Computed values

When AgBiTe2 in R-3m is calculated with r2SCAN+rVV10 (remark: has imaginary modes; without LO-TO splitting), the top zone-centre optical mode is 120 1/cm. We ran r2SCAN+rVV10 on ordered Ga₀.₇₅Al₀.₂₅Se in P6₃mc, #186 (remark: without LO-TO splitting) and found that its top zone-centre optical mode is 418 1/cm. When PN₂H in P2₁2₁2₁, #19 is calculated with r²SCAN (remark: without LO-TO splitting), the top zone-centre optical mode is 3420 1/cm. We ran r2SCAN+rVV10 on In₂Ba₄O₇ in Cmcm, #63 (remark: has imaginary modes; without LO-TO splitting) and found that its top zone-centre optical mode is 686 1/cm. We ran r²SCAN on BiSm₂O₂ in I4/mmm, #139 (remark: has imaginary modes; without LO-TO splitting) and found that its top zone-centre optical mode is 515 1/cm. When GaYTeO₆ in P-31c, #163 is calculated with r²SCAN (remark: without LO-TO splitting), the top zone-centre optical mode is 751 1/cm. We ran r2SCAN+rVV10 on SbSeS₅ in P1, #1 (remark: without LO-TO splitting) and found that its top zone-centre optical mode is 492 1/cm. When CuMn3O8 in R-3m is calculated with r2SCAN+U+rVV10 (remark: has imaginary modes; without LO-TO splitting), the top zone-centre optical mode is 629 1/cm. When rock-salt TaC in Fm-3m is calculated with r²SCAN (remark: without LO-TO splitting), the top zone-centre optical mode is 541 1/cm. When Ni₂Fe₃ in P4/mmm, #123 is calculated with r²SCAN (remark: has imaginary modes; without LO-TO splitting), the top zone-centre optical mode is 304 1/cm. When Ba3BN3 in P4/mmm is calculated with r²SCAN (remark: has imaginary modes; without LO-TO splitting), the top zone-centre optical mode is 1665 1/cm. We ran r2SCAN+rVV10 on C8H4N4O2Pb in C2221 (remark: has imaginary modes; without LO-TO splitting) and found that its top zone-centre optical mode is 3173 1/cm. When L12 Zn₃Ti is calculated with r²SCAN (remark: without LO-TO splitting), the top zone-centre optical mode is 267 1/cm. When MoLaCa₂O₆ in P2₁/c, #14 is calculated with r2SCAN+U (remark: has imaginary modes; without LO-TO splitting), the top zone-centre optical mode is 743 1/cm. We ran r2SCAN+U on CoSbF₅ in C2/c, #15 (remark: has imaginary modes; without LO-TO splitting) and found that its top zone-centre optical mode is 540 1/cm. Experiment gives Nb2O5 (C2/c) a highest zone-centre phonon of 935 cm⁻¹ (B, 298 K). We ran r²SCAN on B-Nb2O5 in C2/c (remark: without LO-TO splitting) and found that its top zone-centre optical mode is 936 1/cm. We ran r2SCAN+U on Cr₂Ba₂CsF₁₁ in I4/mmm, #139 (remark: without LO-TO splitting) and found that its top zone-centre optical mode is 606 1/cm. We ran r2SCAN+rVV10 on In₂Se in Pnnm, #58 (remark: has imaginary modes; without LO-TO splitting) and found that its top zone-centre optical mode is 157 1/cm. We ran r2SCAN+U on FeCoRbF₆ in P-1, #2 (remark: has imaginary modes; without LO-TO splitting) and found that its top zone-centre optical mode is 582 1/cm. We ran r²SCAN on LaK₃Te₂O₉ in P6₃/mmc, #194 (remark: has imaginary modes; without LO-TO splitting) and found that its top zone-centre optical mode is 825 1/cm. We ran r²SCAN on NbCu₂GdSr₂O₈ in I4/mcm, #140 (remark: has imaginary modes; without LO-TO splitting) and found that its top zone-centre optical mode is 857 1/cm. When ordered W₀.₅Mo₀.₅TeS in P-6m2, #187 is calculated with r2SCAN+rVV10 (remark: without LO-TO splitting), the top zone-centre optical mode is 408 1/cm. We ran r²SCAN on PdCaF₄ in I4/mcm, #140 (remark: without LO-TO splitting) and found that its top zone-centre optical mode is 518 1/cm. We ran r2SCAN+rVV10 on LuK₃Sb₂ in Ibam, #72 (remark: without LO-TO splitting) and found that its top zone-centre optical mode is 157 1/cm. We ran r2SCAN+rVV10 on In₅AgTe₄Se₄ in P-42m, #111 (remark: without LO-TO splitting) and found that its top zone-centre optical mode is 210 1/cm. We ran r²SCAN on Rb3ScO3 in C2/m (remark: has imaginary modes; without LO-TO splitting) and found that its top zone-centre optical mode is 637 1/cm. We ran r²SCAN on BaSiO3 in P212121 (remark: without LO-TO splitting) and found that its top zone-centre optical mode is 1036 1/cm. We ran r²SCAN on RhMnTiSi in F-43m, #216 (remark: without LO-TO splitting) and found that its top zone-centre optical mode is 312 1/cm. We ran r²SCAN on ordered Hf₀.₇₅Zr₀.₂₅O₂ in P1, #1 (remark: without LO-TO splitting) and found that its top zone-centre optical mode is 737 1/cm. Experimentally, PtS2 (P-3m1) has a highest zone-centre phonon of 343 cm⁻¹ (film, Raman). We ran r2SCAN+rVV10 on PtS2 in R-3m (remark: without LO-TO splitting) and found that its top zone-centre optical mode is 348 1/cm. When YbOBr in P4/nmm is calculated with PBEsol+U (remark: without LO-TO splitting), the top zone-centre optical mode is 557 1/cm. We ran r2SCAN+rVV10 on InScS₃ in Cmc2₁, #36 (remark: without LO-TO splitting) and found that its top zone-centre optical mode is 372 1/cm.